Computed values

ZnV2O6 [C2], external pressure of 15 GPa
functional: PBEsol
V/N: 10 A^3/atom
expt.: ZnV2O6 (C2) at ambient pressure: volume = 11.07 Å³/atom (diffraction)

ordered Si0.5Ge0.5 [P-6m2], uniaxial [11-20] strain of -1.6%
functional: PET-OMat-S (machine-learned potential)
V/N: 22 A^3/atom

CdHgZn2S4 [P3m1], (0001) plane strained biaxially by -3%
functional: MACE-MPA-0 (machine-learned potential)
V/N: 22 A^3/atom

SrHfSb2Te2 [P4mm]
functional: r²SCAN0
calculated VBM–CBM gap: 0.0 eV

Ga2Al2SbAs3 [Cm]
functional: PBE
mean bond length between the Sb site and its 4 nearest neighbours: 2.638 angstrom

Ni2AlSe2 [I4/mmm]
functional: LAK
mean density of states in a window of roughly ±0.2 eV centred on EF: 1.006 states/eV per atom

CsCl-type AuMg
functional: r2SCAN
V/N: 18 A^3/atom
expt.: volume = 17.48 Å³/atom (diffraction)

GeSi3O8 [Cmmm]
functional: PBE
hole conductivity effective mass (directional harmonic mean): 1.299 m₀

CoNiAl2 [Pm], (001) plane strained biaxially by -1.6%
functional: PET-OMat-S (machine-learned potential)
V/N: 12 A^3/atom

In3Ga2P2As3 [R3m]
functional: r2SCAN
V/N: 25 A^3/atom

Tl2CO3 [P63/mcm]
functional: rSCAN
calculated min. direct gap: 1.379 eV

Heusler TiRu2Al [Fm-3m]
functional: BLYP
V/N: 15 A^3/atom

MgSnO2 [R-3m], constrained to the MgZnO2 lattice
functional: PBEsol
mean density of states in a window of roughly ±0.2 eV centred on EF: 0.153 states/eV per atom
mean magnitude of the group velocity on the Fermi surface: 3.442 10⁵ m/s

MoS2, 2D sheet, isotropic in-plane strain of +0.5%
functional: GFN1-xTB (tight binding)
energy difference ΔE with respect to the unstrained lattice: 0.529 meV per atom
mean normal membrane stress (tension positive): 0.537 N/m

ordered Ni2Si0.5Ge0.5 [P-6m2]
functional: r2SCAN
mean density of states in a window of roughly ±0.2 eV centred on EF: 0.558 states/eV per atom

PtCo2NiSi8 [R3m]
functional: PET-OMat-S (machine-learned potential)
V/N: 14 A^3/atom